Computed values

We ran SevenNet-l3i5 (machine-learned potential) on Ca2AlNbO6 (Fm-3m) (on the lattice of Sr2AlNbO6) and found that its longitudinal sound speed in the polycrystalline material is 7.986 km s⁻¹, its speed of sound (shear waves, polycrystal) is 4.527 km s⁻¹ and its Debye temperature from elastic wave velocities is 650.4 K.
We ran DFT (PBEsol) on the Co-Ni-Hg compound CoNi2Hg (P4/mmm) (at the lattice parameters of CoNi2Zn) and found that its longitudinal sound speed in the polycrystalline material is 6.028 km s⁻¹, its speed of sound (shear waves, polycrystal) is 2.797 km s⁻¹ and its Debye temperature from elastic wave velocities is 422.5 K.
We ran MACE-MPA-0 (machine-learned potential) on Rb2ScRuO6 (Fm-3m) (on the lattice of K2ScRuO6) and found that its longitudinal sound speed in the polycrystalline material is 6.886 km s⁻¹, its speed of sound (shear waves, polycrystal) is 3.796 km s⁻¹ and its Debye temperature from elastic wave velocities is 534.1 K.
We ran PET-OMat-S (machine-learned potential) on the scandium iridium cobalt germanide ScIrCoGe (F-43m) and found that its longitudinal sound speed in the polycrystalline material is 4.685 km s⁻¹, its speed of sound (shear waves, polycrystal) is 2.144 km s⁻¹ and its Debye temperature from elastic wave velocities is 294.2 K.
When the gold manganese sulfide AuMnS2 (P2/c) is calculated with DFT (PBEsol), the longitudinal sound speed in the polycrystalline material is 4.516 km s⁻¹, the speed of sound (shear waves, polycrystal) is 2.246 km s⁻¹ and the Debye temperature from elastic wave velocities is 295.7 K.
When the beryllium mercury selenide Be3HgSe4 (P-43m) is calculated with GFN1-xTB (tight binding), the longitudinal sound speed in the polycrystalline material is 4.846 km s⁻¹, the speed of sound (shear waves, polycrystal) is 2.856 km s⁻¹ and the Debye temperature from elastic wave velocities is 351.3 K.
When Y2Zr2S7 (Fd-3m) is calculated with SevenNet-0 (machine-learned potential), the longitudinal sound speed in the polycrystalline material is 5.432 km s⁻¹, the speed of sound (shear waves, polycrystal) is 2.575 km s⁻¹ and the Debye temperature from elastic wave velocities is 301.1 K.
When Cs2RbAsF6 (Fm-3m) is calculated with PET-MAD-S 1.6 (machine-learned potential), the longitudinal sound speed in the polycrystalline material is 3.509 km s⁻¹, the speed of sound (shear waves, polycrystal) is 1.807 km s⁻¹ and the Debye temperature from elastic wave velocities is 218.6 K.
When Ga2AlSb2As (C222_1) is calculated with DFT (PBEsol), the longitudinal sound speed in the polycrystalline material is 4.501 km s⁻¹, the speed of sound (shear waves, polycrystal) is 2.579 km s⁻¹ and the Debye temperature from elastic wave velocities is 285.9 K.
When the Rh-Mn-In compound Rh2MnIn (P4/mmm) is calculated with r2SCAN meta-GGA, the longitudinal sound speed in the polycrystalline material is 5.299 km s⁻¹, the speed of sound (shear waves, polycrystal) is 2.872 km s⁻¹ and the Debye temperature from elastic wave velocities is 384.1 K.
When the Ir-Pd compound IrPd3 (Pm-3m) (at the lattice parameters of IrRh3) is calculated with PET-OMat-S (machine-learned potential), the longitudinal sound speed in the polycrystalline material is 5.227 km s⁻¹, the speed of sound (shear waves, polycrystal) is 2.586 km s⁻¹ and the Debye temperature from elastic wave velocities is 357.4 K.
When WNi7 (Fm-3m) is calculated with SevenNet-l3i5 (machine-learned potential), the longitudinal sound speed in the polycrystalline material is 5.572 km s⁻¹, the speed of sound (shear waves, polycrystal) is 2.784 km s⁻¹ and the Debye temperature from elastic wave velocities is 415.0 K.
When the lanthanum cadmium oxide La3CdO (Pm-3m) is calculated with MACE-MPA-0 (machine-learned potential), the longitudinal sound speed in the polycrystalline material is 3.750 km s⁻¹, the speed of sound (shear waves, polycrystal) is 2.025 km s⁻¹ and the Debye temperature from elastic wave velocities is 227.7 K.
When CsCN (Cc) (at 0.5 GPa) is calculated with DFT (PBEsol) (remark: doubtful), the longitudinal sound speed in the polycrystalline material is 2.556 km s⁻¹, the speed of sound (shear waves, polycrystal) is 1.083 km s⁻¹ and the Debye temperature from elastic wave velocities is 118.2 K.
We ran PET-OMat-S (machine-learned potential) on the copper germanide Cu7Ge (Fm-3m) and found that its longitudinal sound speed in the polycrystalline material is 4.519 km s⁻¹, its speed of sound (shear waves, polycrystal) is 2.167 km s⁻¹ and its Debye temperature from elastic wave velocities is 314.4 K.
When NaCl-type InP (at p = 1 GPa) is calculated with MACE-MPA-0 (machine-learned potential), the longitudinal sound speed in the polycrystalline material is 4.873 km s⁻¹, the speed of sound (shear waves, polycrystal) is 2.557 km s⁻¹ and the Debye temperature from elastic wave velocities is 309.3 K. In the lab, InP (F-43m) at ambient pressure shows a longitudinal speed of sound of 5.13 km/s and a Debye temperature of 321 K. In the lab, InP (zincblende, F-43m) at ambient pressure shows a transverse speed of sound of 3.103 km/s (300 K, one of two shear modes).
We ran vdW-DF2 on antiperovskite Sr3SnO (Pm-3m) and found that its longitudinal sound speed in the polycrystalline material is 4.361 km s⁻¹, its speed of sound (shear waves, polycrystal) is 2.691 km s⁻¹ and its Debye temperature from elastic wave velocities is 287.8 K.
We ran SevenNet-l3i5 (machine-learned potential) on TaNi2 (Fd-3m) and found that its longitudinal sound speed in the polycrystalline material is 5.220 km s⁻¹, its speed of sound (shear waves, polycrystal) is 2.560 km s⁻¹ and its Debye temperature from elastic wave velocities is 365.2 K.
When the Mn-Hg compound Mn5Hg (Cmmm) is calculated with DFT (PBEsol), the longitudinal sound speed in the polycrystalline material is 5.436 km s⁻¹, the speed of sound (shear waves, polycrystal) is 3.037 km s⁻¹ and the Debye temperature from elastic wave velocities is 435.7 K.
We ran HSE03 on D022 Ni3Al and found that its longitudinal sound speed in the polycrystalline material is 6.081 km s⁻¹, its speed of sound (shear waves, polycrystal) is 2.992 km s⁻¹ and its Debye temperature from elastic wave velocities is 449.3 K. Experiment gives Ni3Al (Pm-3m) a Debye temperature of 462 K (from elastic constants, from measured elastic moduli).
We ran SevenNet-l3i5 (machine-learned potential) on the W-In-Sn compound W6InSn (Pm-3) and found that its longitudinal sound speed in the polycrystalline material is 4.191 km s⁻¹, its speed of sound (shear waves, polycrystal) is 1.924 km s⁻¹ and its Debye temperature from elastic wave velocities is 250.8 K.
When Co2MnGa (P4/mmm) (started as P4/mmm (form 1)) is calculated with DFT (PBEsol), the longitudinal sound speed in the polycrystalline material is 6.157 km s⁻¹, the speed of sound (shear waves, polycrystal) is 3.264 km s⁻¹ and the Debye temperature from elastic wave velocities is 484.6 K. In experiments on Co2MnGa (L21 full Heusler, Fm-3m), the Debye temperature is 360 K (single crystal, calorimetric, specific heat).
When the lead mercury telluride PbHg3Te4 (P-43m) is calculated with r2SCAN meta-GGA, the longitudinal sound speed in the polycrystalline material is 2.361 km s⁻¹, the speed of sound (shear waves, polycrystal) is 0.676 km s⁻¹ and the Debye temperature from elastic wave velocities is 67.85 K.
We ran PET-OMat-S (machine-learned potential) on the Li-Pt compound LiPt3 (Pm-3m) and found that its longitudinal sound speed in the polycrystalline material is 4.125 km s⁻¹, its speed of sound (shear waves, polycrystal) is 2.073 km s⁻¹ and its Debye temperature from elastic wave velocities is 283.6 K.